Simulation summary

| Compound | Space group | Case | Functional | Remark | Result | measured |
|---|---|---|---|---|---|---|
| gamma-TiCu | P4/nmm | - | LDA | doubtful: it includes the strain energy of another functional's geometry | ΔHf -0.15 eV atom⁻¹ | formation enthalpy = -22.2 kJ/mol (powder, calorimetry) |
| CsCl-type AgY(110) surface | - | 10.1 Å film | MACE-MPA-0 (machine-learned potential) | - | specific surface energy 0.94 J m⁻² | - |
| HfTiSi2(100) surface | Pmn2_1 | 7.4 Å film | RPBE | - | electron work function 3.40 eV | - |
| δ′-NbN | P63/mmc | (11-20) surface, 8.9 Å film | optB86b-vdW | - | electronic DOS in a window of about ±0.2 eV centered on the Fermi energy 0.404 states/eV per atom | - |
| HfTaN2(11-20) surface | P-6m2 | 9.1 Å film | GGA-PBE | - | specific surface energy 2.31 J m⁻² | - |
| cubic perovskite SrTiO3 | - | neutral point defect Ti(Sr), 40-atom cell | RPBE | doubtful | net magnetic moment of the simulation cell (spin only) 1.991 Bohr magnetons | - |
| brannerite-type CdV2O6(010) surface | C2/m | 3.5 Å film | GGA-PBEsol | - | electron affinity 5.15 eV | - |
| KNaSbNbO6 | F-43m | - | RPBE | - | maximum zone-centre phonon frequency ω_max of the modelled cell 810.6 cm⁻¹ | - |
| orthorhombic MgGeN2(100) surface | - | 8.3 Å film | PET-OMat-S (machine-learned potential) | - | specific surface energy 1.58 J m⁻² | - |
| MoRu | P-6m2 | - | r²SCAN+rVV10 | - | electronic DOS in a window of about ±0.4 eV centered on the Fermi energy 0.886 states/eV per atom | - |
| FeAl(110) surface | Pm-3m | 6.0 Å film | GGA-PBE | doubtful: it includes the strain energy of another functional's geometry | specific surface energy 2.06 J m⁻² | - |
| Pb4TeSe3 | Pm-3m | - | revPBE | doubtful: it includes the strain energy of another functional's geometry | formation energy referenced to the Fm-3m phases of PbSe and PbTe 27.95 meV/atom | - |
| InP | - | thin film exposing the (110) face, about 8 Å thick | GGA-PBE | - | theoretical energy band gap 1.18 eV | - |
| SrHfSb2Te2 | P4mm | neutral point defect Te(Sb), 24-atom cell, from the pure elements | r²SCAN | - | E_f 0.04 eV | - |
| Cd3ZnS4 | P-42m | neutral Zn interstitial, under -0.5% of biaxial strain in the (001) plane, 32-atom cell, from the pure elements | r²SCAN | - | E_f 2.50 eV | - |
| SnSi2CGe2 | P3m1 | - | PET-MAD-S 1.6 (machine-learned potential) | - | ΔHf 0.24 eV atom⁻¹ | - |
| SnMoS4 | P-6m2 | neutral point defect V(S) (next to 3 Mo), under +2.4% of biaxial strain in the (0001) plane, 24-atom cell, from the pure elements | rev-vdW-DF2 | - | E_f 3.50 eV | - |
| Hf3Zr3N4O6 | Cm | neutral Zr vacancy (site 3 of 3), 32-atom cell, from the pure elements | r²SCAN | - | E_f 13.54 eV | - |
| In2GaAlO6 | R3 | point defect Mg(Al), 1 in 4 | GGA-PBE | - | theoretical width of the largest electronic gap close to EF 1.908 eV; theoretical electronic gap between occupied and empty levels 0.000 eV | - |
| AlZr(11-20) surface | P-6m2 | 7.7 Å film | optB86b-vdW | doubtful: it includes the strain energy of another functional's geometry | specific surface energy 1.51 J m⁻² | - |
| In2AlP2As | P3m1 | (11-20) surface, 8.3 Å film | rev-vdW-DF2 | doubtful: it includes the strain energy of another functional's geometry | specific surface energy 0.76 J m⁻² | - |
| alpha-GeTe | R3m | - | PBE0@PBE | doubtful: the k-points may have missed a band edge, or a crossing of bands | theoretical energy band gap 1.70 eV | optical gap = 0.5 eV |
| InAl4Sb5 | R3m | (11-20) surface, 4.4 Å film | GGA-PBEsol | - | specific surface energy 0.49 J m⁻² | - |
| PtIn2 | Fm-3m | Mg substituting for In, 6.25% Mg | GGA-PBEsol | - | electronic DOS in a window of about ±0.4 eV centered on the Fermi energy 0.399 states/eV per atom | - |